First-principles data

DFT (LDA) gives barium rhodium germanide (BaRh3Ge2) (P6/mmm, hexagonal) a mean atomic volume of 18 Å3/atom.

DFT-PBEsol gives the (11-20) surface of Pd2Cu7 (P-31m) (9.0 Å film) a WF of 4.8 eV.

Experimentally, MgV2O4 (I41/amd) has an ordered moment of 0.7 μB (for V, neutron diffraction). WC predicts that MgV2O4 (I41/amd) has a density of states N(E) averaged over approximately EF ± 0.4 eV of 0.641 states/eV per atom and a largest single-site spin moment (m_max) of 1.444 Bohr magnetons.

DFT-PBEsol gives Si substituting for Al in Co2Cu2Al (R-3m) (1 in 7) a density of states N(E) averaged over approximately EF ± 0.4 eV of 0.913 states/eV per atom.

DFT-PBEsol gives iron gallium germanide (Fe12Ga3Ge) (Imm2, orthorhombic) a mean atomic volume of 12 Å3/atom.

rev-vdW-DF2 gives Pt substituting for Ir (next to 12 Ir) in RuIr7 (Fm-3m) (1 in 28) (remark: doubtful: it includes the strain energy of another functional's geometry) a substitutional energy of 0.2 eV.

DFT-HSE06 predicts that a (100)-oriented surface of cobalt monosilicide (CoSi) (Pnma, orthorhombic) (5.3 Å thick film) has a density of states N(E) averaged over approximately EF ± 0.2 eV of 0.222 states/eV per atom, a spin polarization ratio near the Fermi energy of 35.12 % and a largest single-site spin moment (m_max) of 1.549 Bohr magnetons.

DFT-PBEsol gives the (110) surface of Ta5Ru (P4/mmm) (11.3 Å film) a WF of 4.7 eV.

PBEsol+DMFT predicts that MoCu5 (R32) has a maximum dynamically screened moment of a d shell in the paramagnetic state of 1.052 Bohr magnetons, an instantaneous d-shell moment (maximum over sites) of 2.088 Bohr magnetons and a quasiparticle mass enhancement 1/Z of 1.631.

DFT-r2SCAN predicts that the (110) surface of NiCuTe (F-43m) (6.1 Å film) has a WF of 4.8 eV.

DD-RSH-CAM predicts that a neutral O interstitial in HfTi2O6 (Cm) (36-atom cell) has a calculated largest energy gap near the Fermi level of 5.051 eV and a calculated energy gap between occupied and unoccupied states of 5.051 eV.

DFT-r2SCAN gives Zn substituting for B (site 1 of 2) in Cd2B2O5 (P-1) (1 in 8) a total magnetization of the cell of 1 Bohr magnetons and a largest single-site spin moment (m_max) of 0.189 Bohr magnetons.

rMS-RPBEl predicts that a neutral S vacancy (4-fold site) in KAlS2 (C2) (32-atom cell, from the pure elements) (remark: doubtful: it includes the strain energy of another functional's geometry) has a defect formation enthalpy ΔHf of 3.3 eV.

DFT-HSE06 gives RuCo3NiAg3 (P1) a density of states N(E) averaged over approximately EF ± 0.4 eV of 0.336 states/eV per atom, a spin polarization ratio near the Fermi energy of -29.24 % and a largest single-site spin moment (m_max) of 2.174 Bohr magnetons.

MACE-MPA-0 (machine-learned potential) predicts that Ti2CoAl intermetallic (R3m, rhombohedral) (remark: doubtful: it relaxed to a cell whose proportions differ from the given one's by over 8%) has a lowest zone-center optical phonon frequency (negative if imaginary) of 59.40 cm^-1.

DFT-r2SCAN predicts that a (10-10)-oriented surface of copper disulphide (CuS2) (R-3m, rhombohedral) (8.4 Å thick film) (remark: doubtful: the cells may differ in a second way, such as a distortion that only some of them made, so their differences needn't come from the stated change) has a WF of 5.5 eV.

LDA+SOC predicts that Sn3WS4Se4 (R3m, rhombohedral) has a density of states N(E) averaged over approximately EF ± 0.4 eV of 0.438 states/eV per atom.

DFT-PBEsol predicts that a neutral Ga vacancy (site 3 of 3) in ZrCu6Ga6 (C2/m) (26-atom cell, from the pure elements) has a defect formation enthalpy ΔHf of 1.8 eV.

DFT-PBEsol gives Rb6TeSF2 (Fm-3m, cubic) a mean clamped-ion dielectric constant of 3.652, a static refractive index n(0) averaged over directions of 1.911 and a signed birefringence (nε − nω) of 0.000.

DFT-HSE06 gives the (010) surface of Pd4Ni2Ge2Si (Amm2) (16.3 Å film) a calculated VBM–CBM gap of 0.0 eV.

DFT-PBEsol gives a (311)-oriented surface of CrRh3 intermetallic (Pm-3m, cubic) (4.5 Å thick film) a density of states N(E) averaged over approximately EF ± 0.2 eV of 1.225 states/eV per atom, a spin polarization ratio near the Fermi energy of 20.04 % and a largest single-site spin moment (m_max) of 0.917 Bohr magnetons.

DFT-r2SCAN predicts that the Ta_V defect in VAu3 intermetallic (Pmmn, orthorhombic) (1 out of 8) (remark: doubtful: it includes the strain energy of another functional's geometry) has a substitutional energy of 0.2 eV.

DFT-HSE06 gives the Ba_Rb defect in rubidium platinum selenide (Rb2Pt3Se4) (Fmmm, orthorhombic) (1 out of 8) a calculated largest energy gap near the Fermi level of 1.827 eV and a calculated energy gap between occupied and unoccupied states of 0.000 eV.

DFT-PBEsol gives the (110) surface of VMnGa (I4mm) (12.6 Å film) a density of states N(E) averaged over approximately EF ± 0.2 eV of 0.762 states/eV per atom.